Calculated properties

At the PBE level, monoclinic zirconia [C2/m, #12] shows a hole conductivity effective mass (directional harmonic mean) of 4.027 mₑ.

At the PBEsol level, HgMg3S2Se2 [P3m1] shows an effective mass of electrons of 0.15 mₑ.

According to LDA, tetragonal Ba2ZrS4 [I4/mmm, #139] (-0.5% biaxial strain in the (001) plane) has an average volume per atom of 26.3 Å^3/atom.

According to PBE+D3(BJ), 1T-titanium ditelluride has a DOS within ~0.2 eV of E_F of 0.477 states/eV per atom and an average Fermi velocity of 4.596 10⁵ m/s.

According to HSE06, In3GaSe3S [P3m1] has a theoretical minimum direct band gap of 1.229 eV.

According to r2SCAN, tetragonal Pb2SnTiO6 [P4mm, #99] (+1% biaxial strain in the (001) plane) has an average volume per atom of 13.4 Å^3/atom.

At the PBE level, trigonal NbW3CrN5 [P3m1, #156] (-0.5% biaxial strain in the (0001) plane) shows a net magnetic moment μ of 0.07 μB per atom.

Experiment gives unstrained Ni3Fe (Pm-3m) a saturation moment per atom of 1.183 μB (magnetic induction). At the PBEsol level, rhombohedral Ni3Fe [R-3m, #166] (+2% biaxial strain in the (0001) plane) shows a net magnetic moment μ of 1.09 μB per atom.

At the LDA level, tetragonal TbNi2B2C [I4/mmm, #139] shows a net magnetic moment μ of 0.96 μB per atom.

At the PET-OMAD-S (machine-learned potential) level, hexagonal Pt6TiSi2 [P-62m, #189] shows a lowest optical phonon frequency at Γ (imaginary shown as negative) of 14.88 cm-1.

According to PBE, NiNb2S5 [Cmcm] has a DOS within ~0.4 eV of E_F of 0.282 states/eV per atom.

According to LDA, trigonal TiSnS4 [P3m1, #156] (remark: doubtful: the gap is so narrow that the bands may be inverted) has an effective mass of electrons of 0.72 mₑ.